W3Mn [Pm-3n] by revPBE (remark: doubtful) -> density of states within about 0.2 eV of the Fermi level 1.093 states/eV per atom
B2NP [P3m1] by DFT-PBE -> lattice constant a 2.897 Å, lattice constant c 4.871 Å, density 3.124 g/cm³, mean distance to the nearest neighbour 1.700 Å, shortest distance from P to its first shell of neighbours 1.852 Å, longest distance from P to its first shell of neighbours 1.979 Å
Mg3ZnSn2O8 [R-3m], +0.8% uniaxial strain along [0001] by DFT-PBEsol -> electron effective mass 0.24 electron masses
A-type La2O3, pressure: 6 GPa by DFT-PBEsol (remark: without LO-TO splitting) -> highest zone-center phonon 456 cm⁻¹; vs experiment: La2O3 (P-3m1) at ambient pressure: highest zone-centre phonon = 408 cm⁻¹ (single crystal, Raman spectroscopy)